{"formula": "Al₆SbP₂As₃", "sg": "#157", "xc": "PBE+D3(BJ)", "me* [m_e]": 0.31}
{"formula": "tetragonal BiOCl", "sg": "#129", "case": "two-dimensional structure, 2-layer", "xc": "LDA", "ionization energy [eV]": 7.7}
{"formula": "Bi₃SbTe₆", "sg": "#8", "case": "two-dimensional structure, 3-layer", "xc": "r2SCAN", "remark": "doubtful", "electron affinity χ [eV]": 4.4}
{"formula": "NbS₂", "case": "two-dimensional structure", "xc": "PBEsol", "work function φ [eV]": 6.1}
{"formula": "Pb₂CGe(112̄0) slab", "sg": "#160", "case": "film 4.1 angstroms in thickness", "xc": "PBEsol", "electron affinity χ [eV]": 4.0}
{"formula": "MoPt₂Si₃", "sg": "#26", "case": "substitutional As impurity at the Si site (As_Si) (next to 1 Mo, 5 Pt and 2 Si), site fraction 1/12", "xc": "PBE", "remark": "doubtful: it includes the strain energy of another functional's geometry", "substitutional energy [eV]": 1.0}
{"formula": "ZrTiSi4", "sg": "Amm2", "case": "(010) surface, 3.6 Å film", "xc": "optB88-vdW", "work function φ [eV]": 4.5}
{"formula": "fcc Zr", "case": "neutral O interstitial (Oᵢ), simulation box of 27 atoms", "xc": "PBE", "density of states within about 0.4 eV of the Fermi energy [states/eV per atom]": 1.294}
{"formula": "Pt₃PdGeSi₃", "sg": "#6", "case": "neutral vacant Ge site (Va_Ge), simulation box of 32 atoms", "xc": "PBEsol", "density of states within about 0.4 eV of the Fermi energy [states/eV per atom]": 0.241}
{"formula": "K4ZnPAs", "sg": "R3m", "xc": "PBEsol", "B0 [GPa]": 18}
{"formula": "PbZnSSe", "sg": "P3m1", "xc": "PBEsol", "remark": "doubtful: the cell's symmetry or starting geometry may have kept it from a lower structure", "calculated bandgap [eV]": 0.0}
{"formula": "InGaSe₂", "case": "two-dimensional structure", "xc": "PBEsol+D3", "remark": "doubtful", "ionization energy [eV]": 6.1}
{"formula": "IrCo₂Ni", "case": "thin film exposing the (100) face, approximately 10 Å in thickness, {100}-oriented with respect to the parent tetragonal axes", "xc": "r2SCAN", "density of states within about 0.2 eV of the Fermi energy [states/eV per atom]": 0.971, "spin polarization around the Fermi energy [%]": -46.81, "highest spin moment of any atom [μB]": 2.089}
{"formula": "Cd3ZnSe2Te2", "sg": "Cm", "case": "(010) surface, 11.1 Å film", "xc": "PW91", "ionization energy [eV]": 5.5}
{"formula": "Pd₃Ni(001) slab", "sg": "#15", "case": "film 6.6 angstroms in thickness", "xc": "vdW-DF-cx", "net magnetic moment μ [μB per atom]": 0.4}
{"formula": "Hf₆NiSb₂", "sg": "#157", "case": "neutral vacant Sb site (Va_Sb), 27-atom supercell, referenced to the pure elements", "xc": "LDA", "remark": "doubtful: it includes the strain energy of another functional's geometry", "formation energy [eV]": 4.7}
{"formula": "GaAl₃N₄", "sg": "#111", "case": "neutral N self-interstitial (Nᵢ), in-plane strain: -3% biaxial, plane: (001), cell size: 32 atoms, μi = μi(pure element)", "xc": "MACE-MPA-0 (machine-learned potential)", "formation energy [eV]": 4.3}
{"formula": "B2 ZrRu", "sg": "#221", "xc": "PBEsol", "density of states within about 0.4 eV of the Fermi energy [states/eV per atom]": 0.368}
{"formula": "HgZnSTe", "sg": "#156", "xc": "PBEsol", "calculated energy separation between the highest filled and lowest empty states [eV]": 0.000}
{"formula": "CdP₂(010) slab", "sg": "#33", "case": "film 8.2 angstroms in thickness", "xc": "HSE06@PBE", "ionization energy [eV]": 5.3}
{"formula": "Ga₃AlN₄", "sg": "#8", "xc": "SevenNet-l3i5 (machine-learned potential)", "V/N [Å³/atom]": 11}
{"formula": "PbC2O4", "sg": "P-1", "case": "sheet, 2 layers", "xc": "rev-vdW-DF2", "electron affinity χ [eV]": 3.0}
{"formula": "Sb4SSe3I4", "sg": "Pm", "case": "neutral Se-on-I antisite (site 3 of 4), 24-atom cell", "xc": "vdW-DF-cx", "remark": "doubtful: the moment doesn't fit the electron count, so bands are partly filled on this k-mesh", "net spin magnetization integrated over the cell [μB]": 0.802, "highest spin moment of any atom [μB]": 0.236}
{"formula": "Ga3Al2As5", "sg": "Cm", "case": "(010) surface, 4.0 Å film", "xc": "PBEsol", "ionization energy [eV]": 5.4}
{"formula": "NaCl-type GdSb", "xc": "PBEsol", "unit cell dimension a [Å]": 6.171, "experiment": "a = 6.219 Å (rocksalt)"}
{"formula": "TiPtSi₂(010) slab", "sg": "#26", "case": "film 9.4 angstroms in thickness", "xc": "r2SCAN", "work function φ [eV]": 4.8}
{"formula": "Sn3Si", "sg": "P-4m2", "xc": "PET-OMat-S (machine-learned potential)", "V/N [Å³/atom]": 32}
{"formula": "FeB-type TiSi(010) slab", "case": "film 7.2 angstroms in thickness", "xc": "PBE", "remark": "doubtful: it includes the strain energy of another functional's geometry", "E_surf [J/m²]": 1.9}
{"formula": "Si₇C", "sg": "#215", "xc": "PBE", "V/N [Å³/atom]": 18}
{"formula": "SrCaCu₂Sb₂", "sg": "#164", "case": "substitutional Pt impurity at the Cu site (Pt_Cu), site fraction 1/8", "xc": "PET-OMAD-S (machine-learned potential)", "substitutional energy [eV]": -0.5}
{"formula": "TiVO4", "sg": "I-4m2", "case": "(100) surface, 5.6 Å film", "xc": "r2SCAN", "calculated bandgap [eV]": 0.3}
{"formula": "WVO₄(010) slab", "sg": "#65", "case": "film 13.5 angstroms in thickness", "xc": "PBE", "work function φ [eV]": 5.5}